Computed values

PBEsol run on thortveitite-type In2Ge2O7 [C2/m], +2.4% uniaxial strain along [001] finished: lattice constant a = 6.613 Å, lattice constant b = 8.784 Å, lattice constant c = 5.079 Å, density = 5.606 g/cm³, mean distance to the nearest neighbour = 1.827 Å, shortest distance from In to its first shell of neighbours = 2.121 Å [experimental value: In2Ge2O7 (C2/m): a = 6.647, b = 8.773, c = 4.918 Å (300 K, X-ray diffraction, on the paper's own axes)]
PBEsol run on Cu3Au-type Pt3Sn finished: lattice constant a = 4.006 Å, density = 18.18 g/cm³, mean distance to the nearest neighbour = 2.833 Å, shortest distance from Sn to its first shell of neighbours = 2.833 Å, longest distance from Sn to its first shell of neighbours = 2.833 Å [experimental value: a = 3.998 Å (Cu3Au type (L1_2), from Sn-rich two-phase alloys, X-ray diffraction)]
PBE run on rhombohedral RbO3Cl [R3m, no. 160] finished: lattice constant a = 6.067 Å, density = 2.865 g/cm³, mean distance to the nearest neighbour = 1.821 Å, shortest distance from Rb to its first shell of neighbours = 3.061 Å, longest distance from Rb to its first shell of neighbours = 3.169 Å [experimental value: a = 6.089, c = 8.174 Å (298 K, X-ray powder diffraction), density = 3.19 g/cm³ (298 K)]
PBEsol run on orthorhombic ScNbSi2 [Pmn2_1, no. 31], +2.4% biaxial strain in the (010) plane finished: lattice constant a = 3.747 Å, lattice constant b = 6.746 Å, lattice constant c = 5.251 Å, density = 4.855 g/cm³, mean distance to the nearest neighbour = 2.549 Å, shortest distance from Si to its first shell of neighbours = 2.447 Å
PBEsol run on monoclinic SnGe2O6 [C2/c, no. 15], -0.5% biaxial strain in the (001) plane finished: lattice constant a = 9.996 Å, lattice constant b = 8.993 Å, lattice constant c = 5.627 Å, density = 5.010 g/cm³, mean distance to the nearest neighbour = 1.778 Å, shortest distance from Sn to its first shell of neighbours = 1.988 Å
PBEsol run on cubic indium bismuthide [F-43m, no. 216] finished: lattice constant a = 6.721 Å, density = 7.083 g/cm³, mean distance to the nearest neighbour = 2.910 Å, shortest distance from Bi to another atom = 2.910 Å
PBE run on In2GaAlP2As2 [Pm] finished: lattice constant a = 6.775 Å, lattice constant b = 4.110 Å, lattice constant c = 7.152 Å, density = 4.487 g/cm³, mean distance to the nearest neighbour = 2.466 Å, β of the conventional cell = 90.28 °
PBE run on orthorhombic ZrSi2O6 [C222, no. 21] finished: lattice constant a = 5.211 Å, lattice constant b = 9.974 Å, lattice constant c = 6.042 Å, density = 2.574 g/cm³, mean distance to the nearest neighbour = 1.667 Å
PBE+D3(BJ) run on 1T-titanium ditelluride, +1% biaxial strain in the (0001) plane finished: lattice constant a = 3.736 Å, lattice constant c = 6.338 Å, density = 6.570 g/cm³, mean distance to the nearest neighbour = 2.755 Å, shortest distance from Te to its first shell of neighbours = 2.755 Å, longest distance from Te to its first shell of neighbours = 2.755 Å [experimental value: unstrained TiTe2 (CdI2 type (C6), P-3m1): a = 3.77, c = 6.51 Å; unstrained TiTe2 (P-3m1): density = 6.24 g/cm³]
PBEsol run on monoclinic Fe3Co3PtNi5 [Pm, no. 6], +2.4% uniaxial strain along [001] finished: lattice constant a = 5.031 Å, lattice constant b = 3.465 Å, lattice constant c = 8.081 Å, density = 10.37 g/cm³, mean distance to the nearest neighbour = 2.445 Å, shortest distance from Co to its first shell of neighbours = 2.396 Å
PBEsol run on rhombohedral Zr3HfO8 [R-3m, no. 166] finished: lattice constant a = 3.575 Å, lattice constant c = 35.02 Å, density = 7.456 g/cm³, mean distance to the nearest neighbour = 2.183 Å
PBEsol run on orthorhombic FeNiB [Ima2, no. 46] finished: lattice constant a = 4.187 Å, lattice constant b = 4.989 Å, lattice constant c = 4.958 Å, density = 8.040 g/cm³, mean distance to the nearest neighbour = 2.113 Å, shortest distance from Fe to its first shell of neighbours = 2.125 Å
r2SCAN run on orthorhombic SnGe [Imm2, no. 44], -2% uniaxial strain along [010] finished: lattice constant a = 4.331 Å, lattice constant b = 4.248 Å, lattice constant c = 18.61 Å, density = 5.569 g/cm³, mean distance to the nearest neighbour = 2.606 Å, shortest distance from Ge to its first shell of neighbours = 2.542 Å
r2SCAN run on Zn2SeTe [R3m], +2% uniaxial strain along [0001] finished: lattice constant a = 4.150 Å, lattice constant c = 20.80 Å, density = 5.415 g/cm³, mean distance to the nearest neighbour = 2.516 Å, shortest distance from Se to its first shell of neighbours = 2.472 Å, longest distance from Se to its first shell of neighbours = 2.522 Å
PBEsol run on trigonal CrCuSeTe [P3m1, no. 156], -0.8% uniaxial strain along [0001] finished: lattice constant a = 3.892 Å, lattice constant c = 5.689 Å, density = 7.167 g/cm³, mean distance to the nearest neighbour = 2.631 Å, shortest distance from Te to its first shell of neighbours = 2.698 Å, longest distance from Te to its first shell of neighbours = 2.705 Å
PBEsol run on orthorhombic HfTa2C3 [Immm, no. 71], +1.5% biaxial strain in the (001) plane finished: lattice constant a = 3.224 Å, lattice constant b = 4.554 Å, lattice constant c = 9.448 Å, density = 13.80 g/cm³, mean distance to the nearest neighbour = 2.248 Å, shortest distance from Ta to its first shell of neighbours = 2.242 Å
PBEsol run on triclinic AuIn2Sb2 [P-1, no. 2], -1.5% biaxial strain in the (001) plane finished: lattice constant a = 6.403 Å, lattice constant b = 6.460 Å, lattice constant c = 6.661 Å, density = 9.261 g/cm³, mean distance to the nearest neighbour = 2.844 Å, shortest distance from In to its first shell of neighbours = 2.831 Å
PBEsol run on monoclinic Mn5O8 [C2/m, no. 12], -3.6% uniaxial strain along [010] (remark: doubtful: this method may have relaxed the cell to another structure than the given one) finished: lattice constant a = 9.714 Å, lattice constant b = 5.455 Å, lattice constant c = 4.901 Å, density = 5.229 g/cm³, mean distance to the nearest neighbour = 1.880 Å, shortest distance from O to its first shell of neighbours = 1.843 Å [experimental value: Mn5O8 (C2/m): a = 10.34, b = 5.72, c = 4.85 Å (powder X-ray diffraction, on the paper's own axes); unstrained Mn5O8 (monoclinic, C2/m): density = 4.85 g/cm³ (293 K)]
r2SCAN run on monoclinic W3MoO12 [Cm, no. 8], at 10 GPa finished: lattice constant a = 10.56 Å, lattice constant b = 10.57 Å, lattice constant c = 3.822 Å, density = 6.537 g/cm³, mean distance to the nearest neighbour = 1.780 Å, shortest distance from O to its first shell of neighbours = 1.722 Å
PBE run on Ti5HfCN5 [Cm], -1% uniaxial strain along [100] finished: lattice constant a = 13.24 Å, lattice constant b = 3.057 Å, lattice constant c = 6.107 Å, density = 6.894 g/cm³, mean distance to the nearest neighbour = 2.101 Å, shortest distance from Hf to its first shell of neighbours = 2.185 Å
PBE run on ZrNiSi2 [Pmn21], +3% uniaxial strain along [001] finished: lattice constant a = 3.854 Å, lattice constant b = 5.655 Å, lattice constant c = 5.385 Å, density = 5.832 g/cm³, mean distance to the nearest neighbour = 2.454 Å, shortest distance from Ni to its first shell of neighbours = 2.348 Å
r2SCAN+D3(BJ) run on monoclinic zirconium trisulfide [P2_1/m, no. 11], -1% biaxial strain in the (001) plane finished: lattice constant a = 5.085 Å, lattice constant b = 3.597 Å, lattice constant c = 9.044 Å, density = 3.792 g/cm³, mean distance to the nearest neighbour = 2.334 Å, shortest distance from S to its first shell of neighbours = 2.067 Å [experimental value: ZrS3 (P21/m): a = 5.134, b = 3.636, c = 9.003 Å (powder XRD, on the paper's own axes); unstrained ZrS3 (P21/m): density = 3.82 g/cm³]
PBE run on orthorhombic FeCoNi2B4 [Pmm2, no. 25], Pmm2 order with 40% unlike pairs finished: lattice constant a = 2.918 Å, lattice constant b = 2.986 Å, lattice constant c = 7.320 Å, density = 7.171 g/cm³, mean distance to the nearest neighbour = 1.954 Å
PBE run on rhombohedral BiFeO3 [R3c], -2.25% biaxial strain in the (0001) plane finished: lattice constant a = 5.492 Å, lattice constant c = 14.27 Å, density = 8.360 g/cm³, mean distance to the nearest neighbour = 2.016 Å, shortest distance from Fe to its first shell of neighbours = 1.940 Å, longest distance from Fe to its first shell of neighbours = 2.137 Å [experimental value: unstrained BiFeO3 (rhombohedral R3c): density = 8.33 g/cm³ (powder, X-ray density, XRD Rietveld); unstrained BiFeO3 (rhombohedral, R3c): a = 5.563, c = 13.829 Å (ceramic, X-ray diffraction)]
PBE run on PbSi2Ge3 [P3m1], +1.5% biaxial strain in the (0001) plane finished: lattice constant a = 4.188 Å, lattice constant c = 10.25 Å, density = 5.131 g/cm³, mean distance to the nearest neighbour = 2.488 Å, shortest distance from Si to its first shell of neighbours = 2.417 Å, longest distance from Si to its first shell of neighbours = 2.530 Å
PBEsol run on orthorhombic InGaSTe [Pmn2_1, no. 31], +3% uniaxial strain along [100] finished: lattice constant a = 4.199 Å, lattice constant b = 10.65 Å, lattice constant c = 4.509 Å, density = 5.670 g/cm³, mean distance to the nearest neighbour = 2.587 Å, shortest distance from Te to its first shell of neighbours = 2.662 Å
r2SCAN run on yuanjiangite (AuSn) finished: lattice constant a = 4.359 Å, lattice constant c = 5.600 Å, density = 11.38 g/cm³, mean distance to the nearest neighbour = 2.840 Å, shortest distance from Au to its first shell of neighbours = 2.800 Å, longest distance from Au to its first shell of neighbours = 2.880 Å [experimental value: a = 4.31, c = 5.5 Å (NiAs type, composition may deviate from nominal), density = 11.74 g/cm³ (δ, NiAs type)]
PBE run on trigonal Al3PAsSb [P3m1, no. 156], -2% uniaxial strain along [11-20] finished: lattice constant a = 4.111 Å, lattice constant c = 10.14 Å, density = 3.498 g/cm³, mean distance to the nearest neighbour = 2.465 Å, shortest distance from Sb to its first shell of neighbours = 2.592 Å, longest distance from Sb to its first shell of neighbours = 2.676 Å
PBEsol run on YTaO4 [P21], +0.8% biaxial strain in the (001) plane finished: lattice constant a = 5.175 Å, lattice constant b = 5.221 Å, lattice constant c = 5.303 Å, density = 7.813 g/cm³, mean distance to the nearest neighbour = 2.040 Å, shortest distance from Y to its first shell of neighbours = 2.166 Å [experimental value: unstrained YTaO4 (phase not stated): density = 7.5 g/cm³ (Nb-activated phosphor)]
PBE+U run on triclinic MgVGeO5 [P-1, no. 2] finished: lattice constant a = 5.187 Å, lattice constant b = 5.615 Å, lattice constant c = 6.904 Å
PBEsol run on tetragonal Sr2RuNbO6 [P4/mmm, no. 123] finished: lattice constant a = 5.597 Å, lattice constant c = 3.971 Å, density = 6.210 g/cm³, mean distance to the nearest neighbour = 2.132 Å, shortest distance from Ru to its first shell of neighbours = 1.985 Å, longest distance from Ru to its first shell of neighbours = 2.005 Å
PBE+U run on tetragonal Ba3RuMnO7 [I4mm, no. 107] finished: lattice constant a = 4.064 Å, lattice constant c = 21.32 Å